wolframite-type NiMoO4 (space group P2/c) was studied in HSE, where its calculated largest spacing between adjacent energy levels near the Fermi level equals 2.813 eV, its calculated E_LUMO − E_HOMO equals 2.813 eV and its largest local magnetic moment (spin contribution) equals 1.715 Bohr magnetons. Experimentally, it has a band gap of 1.7 eV (polycrystal, 295 K, optical reflectance edge). Experimentally, NiMoO4 (C2/m) has an ordered moment of 1.62 μB (for Ni, 1.5 K, neutron powder diffraction). Within HSE, a Ta_Ga center in InGaO₃ II (substitution level 1/6) (remark: doubtful: the cell isn't fully relaxed) is found to have a calculated largest spacing between adjacent energy levels near the Fermi level of 2.717 eV, a calculated E_LUMO − E_HOMO of 0.000 eV, a net spin magnetisation per cell of 1 Bohr magnetons and a largest local magnetic moment (spin contribution) of 0.321 Bohr magnetons. In experiments on undoped InGaO3 (β-Ga2O3 type, C2/m), the band gap is 3.3 eV (approximate). Within HSE, a Cu_Cd center in CdZnGeO₄ (space group Cmcm, #63) (substitution level 1/4) is found to have a calculated largest spacing between adjacent energy levels near the Fermi level of 3.189 eV, a calculated E_LUMO − E_HOMO of 3.189 eV, a net spin magnetisation per cell of 1 Bohr magnetons and a largest local magnetic moment (spin contribution) of 0.791 Bohr magnetons. An I_Se center in a sheet of Bi₂S₂Se (substitution level 1/7) was studied in HSE, where its calculated largest spacing between adjacent energy levels near the Fermi level equals 1.598 eV and its calculated E_LUMO − E_HOMO equals 0.000 eV. GeI₂ (space group R3̄m, #166) was studied in HSE, where its calculated largest spacing between adjacent energy levels near the Fermi level equals 2.588 eV and its calculated E_LUMO − E_HOMO equals 2.588 eV. When GeI2 (P-3m1) is measured, the band gap is 2.59 eV (optical measurement). Sc substituting for Lu (site 4 of 4) in Lu4Zr3O12 (space group P1) (25% Sc) was studied in LC-ωPBE+SOC, where its calculated largest spacing between adjacent energy levels near the Fermi level equals 11.54 eV and its calculated E_LUMO − E_HOMO equals 11.54 eV. Cu₂CdGeS₄ (space group I4̄2m, #121) was studied in DD-r2SCANH, where its calculated largest spacing between adjacent energy levels near the Fermi level equals 1.398 eV and its calculated E_LUMO − E_HOMO equals 1.398 eV. In experiments on Cu2CdGeS4 (orthorhombic wurtzite-like, Pmn21), the band gap is 2.05 eV (quoted from earlier experiment). A neutral V_F center in KNaTiF₆ (space group P312, #149) (calculated in a cell of 27 atoms) was studied in HSE, where its calculated largest spacing between adjacent energy levels near the Fermi level equals 5.360 eV, its calculated E_LUMO − E_HOMO equals 0.854 eV, its net spin magnetisation per cell equals 1 Bohr magnetons and its largest local magnetic moment (spin contribution) equals 0.745 Bohr magnetons.